Simulation summary

formula	symmetry	system	theory	remark	computed E_gap [eV]	experiment
chalcopyrite CuBSe2	-	-3% uniaxial strain along [001]	revTPSS	-	1.2	-
SrSnO3 (strontium tin oxide)	Imma, no. 74	+4.5% shear strain between [001] and [100]	MS-B86bl	-	1.9	unstrained SrSnO3 (Pnma): band gap = 4.1 eV
V-Zn-Pd compound V2ZnPd5	I4/mmm, no. 139	-	DFT-r2SCAN	-	0.0	-
beryllium zinc oxide (BeZnO2)	I-42d, no. 122	-	DD-RSH-CAM	-	6.2	-
As3PTe6	Pm, no. 6	-	HSE12s	doubtful: the cells may differ in a second way, such as a distortion that only some of them made, so their differences needn't come from the stated change	0.3	-
RbLiCd3O4	Cm	-	DFT-HSE06	-	2.1	-
Hf2SSe2Te	P3m1, no. 156	on the lattice of Ge2SSe2Te	DFT (LDA)	-	0.0	-
lanthanum zinc silicide (LaZn3Si)	P4mm, no. 99	-	DFT-HSE06	-	0.0	-
calcium cobalt oxide (Ca2CoO3)	Immm, no. 71	-	DFT-HSE06	-	2.5	-
Pt-Cu-Al compound PtCu2Al	I-4m2, no. 119	-	DFT-HSE06	-	0.0	-
barium strontium tantalum oxide (Ba3SrTa2O9)	P-3m1, no. 164	-2% biaxial strain in the (0001) plane	HSE12s	-	5.2	-
LaThN2I	P21/m, no. 11	at 2 GPa	HISS+SOC	-	3.2	-
CuHg2BS4	I-4	+1.5% uniaxial strain along [100]	DFT-HSE06	-	1.3	-
rubidium niobium fluoride (Rb2NbF4)	I4/mmm, no. 139	on the lattice of Cs2NbF4	DFT-r2SCAN	-	0.0	-
CsKH2S2	Pm, no. 6	-1% biaxial strain in the (100) plane	r²SCAN+SOC	-	3.5	-
zirconium titanium nickel germanide (ZrTiNi2Ge4)	P4mm, no. 99	-	DFT-HSE06	-	0.0	-
post-perovskite magnesium metagermanate	Cmcm, no. 63	-	DFT (LDA)	-	2.9	MgGeO3 (Pbca): optical gap = 5.68 eV (polycrystal, 295 K, diffuse reflectance)
B4P2AsSb	R3m, no. 160	at 12 GPa	vdW-DF2	-	0.5	-
Mg4TeSe3	P-43m	-	DFT-HSE06	-	3.0	-
silver manganese indium sulfide (AgMnInS3)	P1, no. 1	-	DFT (LDA)	-	0.4	-
Ba2BiTaO6	C2/m	-	M05	-	4.5	Ba2BiTaO6 (R-3): band gap = 3.2 eV (film, 40 nm, optical absorption)
InGaAl4N3P3	Cm, no. 8	-1.5% uniaxial strain along [100]	r²SCAN0+SOC	-	2.1	-
Zr-Cu-Ga compound ZrCu2Ga	Fm-3m, no. 225	-	WC	-	0.0	-
lanthanum iron aluminum carbide (La2Fe2Al2C)	C2/m, no. 12	-	DFT-HSE06	-	0.0	-
CaNi4SiP2	P4/mmm, no. 123	-	AM05	-	0.0	-
PbCdSn2Se4	C2/m	+3% biaxial strain in the (010) plane	DFT-HSE06	-	0.6	-
Ni-Sn compound NiSn4	I4/mmm, no. 139	+2.4% biaxial strain in the (001) plane, other dimensions held	DFT-HSE06	-	0.0	-
Cd2SeTe	Pmm2, no. 25	-	ωB97X	-	5.3	-
Pt2Pd2Te6SeS	Cm, no. 8	-	optB88-vdW	-	0.0	-
NiAs-type aluminium arsenide	P63/mmc, no. 194	-	PBEsol+SOC	-	0.0	AlAs (F-43m): band gap = 2.2 eV (298 K)
yttrium scandium indium nitride (YSc2InN4)	Cmmm, no. 65	-0.5% biaxial strain in the (001) plane	TASK	-	1.5	-
Ca2AlTaO6	Fm-3m	-	GW (G0W0@r²SCAN)	-	5.8	-